Computed values

crystal & symmetry & case & functional & remark & result & experiment \\
\hline
HfSSe & P-3m1 & sheet, 4 layers & PBE0@PBE & - & E$_{vac}$ − E$_{VBM}$ 6.53 eV & - \\
GaVTe4 & P2/m & neutral Te vacancy (next to 2 Ga and 1 V), 24-atom cell & r2SCAN & - & average DOS within approximately ±0.4 eV of the Fermi level 0.405 states/eV per atom; spin polarization near E$_F$ -4.22 %; total magnetization of the cell 0.109 Bohr magnetons; highest spin magnetic moment among all atomic sites 1.703 Bohr magnetons & - \\
14H-CdI$_2$ & - & 2D sheet, 3 layers & PBE+D3(BJ) & - & computed E$_g$ 2.32 eV & CdI2 (P63mc): band gap = 3.2 eV (an indirect gap, at an unstated temperature, by optical absorption, on a single crystal) \\
Ga2SeS & P3m1 & sheet, 4 layers & r2SCAN+D4 & - & computed direct band gap 1.843 eV & - \\
rutile-type RuO$_2$(001) slab & - & 6.2 Å film & r2SCAN & - & electron work function 4.51 eV & RuO2 (P42/mnm): work function = 5.1 eV \\
cubic SnZrBa$_2$O$_6$ & Fm$\bar{3}$m, No. 225 & - & PBE & - & computed E$_g$ 3.67 eV & BaZr0.5Sn0.5O3 (alloy, Pm-3m): band gap = 4.2 eV (UV-vis diffuse reflectance at room temperature) \\
NaLiCl2 & R-3m & (11-20) surface, 5.6 Å film & HSE06@PBE & - & computed E$_g$ 5.61 eV & - \\
orthorhombic Al$_5$Mo$_3$ & Pmmm, No. 47 & - & LAK & - & average DOS within approximately ±0.4 eV of the Fermi level 0.563 states/eV per atom & - \\
orthorhombic AlSc$_2$As$_3$(001) slab & Immm, No. 71 & 5.7 Å film & LDA & - & average DOS within approximately ±0.2 eV of the Fermi level 0.554 states/eV per atom & - \\
monoclinic Rh$_4$Ru$_3$(100) slab & C2/m, No. 12 & 13.4 Å film & PET-OMAD-S (machine-learned potential) & - & surface energy σ 2.81 J/m^2 & - \\
monoclinic Al$_3$Cu(010) slab & C2/m, No. 12 & 5.6 Å film & PBEsol & - & electron work function 4.42 eV & - \\
trigonal Sn$_3$Si & P3m1, No. 156 & - & PBE+D3(BJ) & doubtful: it includes the strain energy of another functional's geometry & formation energy per atom 0.14 eV/atom & - \\
hexagonal BN & P$\bar{6}$m2, No. 187 & substitutional C on the N site ($\mathrm{C_{N}}$) (site 1 of 2), 4.17% C & HSE06 & - & computed largest gap near E$_F$ 3.045 eV; computed energy separation between the highest filled and lowest empty states 1.814 eV; total magnetization of the cell 1 Bohr magnetons; highest spin magnetic moment among all atomic sites 0.315 Bohr magnetons & undoped BN (P-6m2): optical gap = 6.04 eV (deep-UV cryogenic micro-photoluminescence of the exciton) \\
hexagonal Rh$_3$Ru$_7$ & P$\bar{6}$m2, No. 187 & substitutional Pt on the Rh site ($\mathrm{Pt_{Rh}}$) (next to 12 Rh), 11.1% Pt & PBEsol & - & average DOS within approximately ±0.4 eV of the Fermi level 0.991 states/eV per atom & - \\
monoclinic Ge$_9$Si & Cm, No. 8 & - & HSE06 & - & computed largest gap near E$_F$ 1.015 eV; computed energy separation between the highest filled and lowest empty states 1.015 eV & - \\
HfZrO4 & P21 & (100) surface, 10.1 Å film & HSE06 & - & EA 3.19 eV & - \\